{"compound": "kappa-AlCCo₃", "space_group": "Pm3̄m", "system": "[110]–[001] shear strain: +4.5%", "method": "WC", "energy relative to the unstrained cell [meV/atom]": 6.066, "shear stress [GPa]": 4.252}
{"compound": "SSe₃Zn₄", "space_group": "P3m1", "method": "MS2", "computed band gap [eV]": 1.75}
{"compound": "Ge₅Sn", "space_group": "R32", "method": "GGA-PBE", "volume [Å³ per atom]": 20.8}
{"compound": "NbZr2CN2", "space_group": "I4mm", "method": "r²SCAN", "density of states within about 0.2 eV of the Fermi level [states/eV per atom]": 0.306}
{"compound": "C₃NbTa₂", "space_group": "C2/m", "method": "GGA-PBEsol", "density [g/cm³]": 12.39, "mean distance to the nearest neighbour [Å]": 2.212, "lattice constant a [Å]": 13.69, "lattice constant b [Å]": 3.142, "lattice constant c [Å]": 6.286, "β of the conventional cell [°]": 103.3}
{"compound": "B₂NP", "space_group": "P6̄m2", "system": "P = 6 GPa", "method": "DFT-LDA", "volume [Å³ per atom]": 11.1}
{"compound": "HfLi₈O₆", "space_group": "R3̄", "system": "ε_biax = -0.8% in the (0001) plane", "method": "GGA-PBEsol", "strain normal to the (0001) plane [%]": 0.474}
{"compound": "Mo₂SSe₃", "space_group": "P3̄m1", "system": "P3̄m1 site ordering, fraction of unlike pairs = 20%", "method": "PET-OMAD-S (machine-learned potential)", "remark": "doubtful: it includes the strain energy of another functional's geometry", "energy relative to the P-6m2 order [meV/atom]": -2.853}
{"compound": "bismuth(III) telluride", "system": "two-dimensional (2D) nanosheet", "method": "GGA-PBE", "mean distance to the nearest neighbour [Å]": 3.121, "height between the outermost atoms [Å]": 7.572, "lattice constant a [Å]": 4.423, "mean distance from the Te site to its first shell of neighbours [Å]": 3.181}
{"compound": "cubic lanthanum cobalt oxide", "space_group": "Pm3̄m", "system": "P = 3 GPa", "method": "r²SCAN", "net magnetic moment [μB per atom]": 0.00, "observed": "LaCoO3 (perovskite, pseudocubic): saturation moment per atom = 0.7 μB (10 K, per Co, at 25 kOe in plane; epitaxial film, tensile-strained on SrTiO3/Si(100), SQUID magnetometry)"}
{"compound": "Pb₆Se₇Sn₂Te", "space_group": "Pm", "method": "r²SCAN", "remark": "doubtful: the gap is so narrow that the bands may be crossed or inverted", "computed smallest direct gap [eV]": 0.138}
{"compound": "PbSiBi2", "space_group": "R3m", "system": "at 2 GPa", "method": "PBE+SOC", "remark": "doubtful", "density of states within about 0.2 eV of the Fermi level [states/eV per atom]": 0.626, "mean Fermi velocity [10⁵ m/s]": 7.846}
{"compound": "AuH₄Sc", "space_group": "Cmmm", "system": "with the lattice vectors of AuGaH₄", "method": "PBE+D3(BJ)", "mean distance to the nearest neighbour [Å]": 1.904, "mean distance from the Sc site to its 2 nearest neighbours [Å]": 1.993}
{"compound": "Ba6AgIn", "space_group": "P-6m2", "method": "PBE+U", "density of states within about 0.2 eV of the Fermi level [states/eV per atom]": 1.418}
{"compound": "W4S3Se4Te", "space_group": "P3m1", "method": "LDA (VWN)", "computed smallest direct gap [eV]": 0.726}
{"compound": "Ga₃InS₃Se", "space_group": "P3m1", "method": "DFT-LDA", "mean electron effective mass [electron masses]": 0.15}
{"compound": "α-stannous oxide", "system": "ε_biax = -0.75% in the (001) plane", "method": "rev-vdW-DF2", "density of states within about 0.2 eV of the Fermi level [states/eV per atom]": 0.034}
{"compound": "Hf2Se3Te", "space_group": "P-3m1", "system": "P-3m1 order with 12% unlike pairs", "method": "rev-vdW-DF2", "density of states within about 0.4 eV of the Fermi level [states/eV per atom]": 0.164}
{"compound": "TiSiO4", "space_group": "I41md", "system": "on the lattice of GeSiO4", "method": "GGA-PBE", "hole mass (harmonic mean over directions) [m_e]": 1.609}
{"compound": "N₈Si₅Zr", "space_group": "I4̄", "system": "-0.8% axial strain in the [100] direction", "method": "GFN1-xTB (tight binding)", "energy relative to the unstrained cell [meV/atom]": 0.217, "uniaxial stress, positive in tension [GPa]": -0.762}
{"compound": "BrClH₄MnO₂", "space_group": "Cm", "method": "MS2", "net magnetic moment [μB per atom]": 0.56}
{"compound": "yttrium orthoaluminate", "space_group": "R32", "system": "ε_biax = -1% in the (0001) plane", "method": "GGA-PBEsol", "energy relative to the unstrained cell [meV/atom]": 2.601, "mean in-plane stress, positive in tension [GPa]": -3.567}
{"compound": "CrMoN2", "space_group": "Cm", "method": "GGA-PBEsol", "volume [Å³ per atom]": 10.3}
{"compound": "CoPtCu", "space_group": "P3m1", "system": "+1.6% biaxial strain in the (0001) plane", "method": "EAM (force field)", "energy relative to the unstrained cell [meV/atom]": 5.865, "mean in-plane stress, positive in tension [GPa]": 4.627}
{"compound": "Bi₃SbSe₆", "space_group": "R3m", "method": "DFT-LDA", "bulk modulus [GPa]": 47}
{"compound": "KS₂Y", "space_group": "R3̄m", "system": "ε_biax = +1.5% in the (0001) plane", "method": "PET-OMat-S (machine-learned potential)", "volume [Å³ per atom]": 26.7, "observed": "unstrained KS2Y (R-3m): volume = 25.54 Å³/atom (293 K, diffraction)"}
{"compound": "CuAu-ordered GaInSb₂", "method": "GGA-PBEsol", "lowest optical phonon at the zone centre (negative if imaginary) [cm⁻¹]": 41.46}
{"compound": "HgInO", "space_group": "Cmme", "system": "P = 9 GPa", "method": "GGA-PBEsol", "lattice constant a [Å]": 6.720, "lattice constant b [Å]": 9.594, "lattice constant c [Å]": 3.225, "density [g/cm³]": 10.59, "mean distance to the nearest neighbour [Å]": 2.247}
{"compound": "lanthanum titanium trioxide", "space_group": "P3m1", "method": "GGA-PBEsol", "formation energy [eV per atom]": -2.98}
{"compound": "NbSSe₃W", "space_group": "P3m1", "system": "ε_biax = +3% in the (0001) plane", "method": "optB86b-vdW", "density of states within about 0.2 eV of the Fermi level [states/eV per atom]": 0.512}
{"compound": "silver(I) bromide", "system": "two-dimensional (2D) nanosheet", "method": "GGA-PBE", "computed smallest direct gap [eV]": 1.944}
{"compound": "InN₃Sc₂", "space_group": "P3̄m1", "method": "GGA-PBE", "static dielectric constant": 49.9}